Calculations on Cu₄MgSc [F4̄3m, #216] with r²SCAN yield a calculated density of 6.26 g/cm^3, an E_hull (compound itself excluded from the hull) of -27 meV atom⁻¹, a cohesive energy of 3.78 eV atom⁻¹ and a density of states at the Fermi energy of 0.45 per eV per atom.
With r²SCAN, we obtain for the (001) surface of Rh3CuAl4 [P4/mmm] a surface energy γ of 1.89 J/m^2.
Calculations on Li₂NiSn [F4̄3m, #216] with r²SCAN yield a computed band-gap energy of 0.00 eV.
Calculations on CrP₄Zn₃ [Pc, #7] with r²SCAN+rVV10 yield a computed direct gap Eg^dir of 0.54 eV.
With r²SCAN, we obtain for Au₂BaNbS₄ [P1̄, #2] a net magnetization of 0.00 μB/atom.
Calculations on Zr3Ti2Mn3 [R3m] with r²SCAN yield a net magnetization of 0.22 μB/atom.
Calculations on SrNiC [C2/m] with r²SCAN yield an average volume per atom of 18.5 Å^3/atom.
With HSE, we obtain for FMn [R3̄m, #166] a computed direct gap Eg^dir of 2.28 eV, a calculated density of 4.00 g/cm^3 and an E_hull (compound itself excluded from the hull) of 221 meV atom⁻¹.
Calculations on Ag₂BaS₄Si [I4̄2m, #121] with r²SCAN yield a computed band-gap energy of 1.42 eV. Measurements on it find a band gap of 2.32 eV (powder, diffuse reflectance).
Calculations on CCo₉F₉Mg₃NO₃₉Si₁₆ [P1, #1] with r²SCAN+U yield a K0 of 35 GPa.
With r²SCAN, we obtain for CrNiSi₂ [P2₁, #4] (remark: the magnetic order is undecided) a net magnetization of 0.23 μB/atom.
With r²SCAN+rVV10, we obtain for Mg₃NTe₂ [C2/m, #12] a calculated density of 3.99 g/cm^3 and a cohesive energy of 3.22 eV atom⁻¹.
Calculations on Al₅Be₂GaN₁₀Si₂ [P2₁, #4] with r²SCAN yield an average volume per atom of 9.7 Å^3/atom.
With r²SCAN+rVV10, we obtain for B-O₅V₂ [C2/c, #15] a K0 of 142 GPa. Experimentally, O5V2 (Pmmn) has a bulk modulus of 50 GPa.
Calculations on PbSe₃Ti [Pnma, #62] with r²SCAN+rVV10 yield a shear modulus of elasticity of 19 GPa and a Young's modulus of 48 GPa.
Calculations on CO₄Tl₄ [P2₁/m, #11] with r²SCAN yield an average volume per atom of 20.6 Å^3/atom.
With r²SCAN+rVV10, we obtain for RbSbZn [P6₃/mmc, #194] an average volume per atom of 32.9 Å^3/atom.
Calculations on Fe21Ga7O40 [P1] with r²SCAN+U yield a computed direct gap Eg^dir of 0.76 eV.
With r²SCAN, we obtain for Be₂Lu₃Si₃ [Cmcm, #63] a formation energy per atom of -0.57 eV atom⁻¹.
Calculations on Mn3Fe3Si2P [P-62m] with r²SCAN yield a maximum atomic magnetic moment μ_max of 3.13 μ_B, a saturation magnetisation μ_0M_s of 1.54 T, an absolute value of the spin polarization at EF of 54 % and a ferromagnetic stabilization energy relative to the lowest competing magnetic order of 106 meV per magnetic atom.
With r²SCAN, we obtain for epsilon-Fe₂N a computed band-gap energy of 0.00 eV.
With r²SCAN+rVV10, we obtain for As₂CaO₆ [P3̄1m, #162] a K0 of 138 GPa.
Calculations on CuIrO3 [P2/m] with r²SCAN yield a calculated density of 9.28 g/cm^3, an E_hull (compound itself excluded from the hull) of 57 meV atom⁻¹, a cohesive energy of 4.73 eV atom⁻¹ and a density of states at the Fermi energy of 0.32 per eV per atom.
Calculations on LaNbF7 [Pmmm] with r²SCAN+rVV10 yield a calculated density of 3.94 g/cm^3, an E_hull (compound itself excluded from the hull) of 122 meV atom⁻¹, a cohesive energy of 5.63 eV atom⁻¹ and a density of states at the Fermi energy of 0.13 per eV per atom.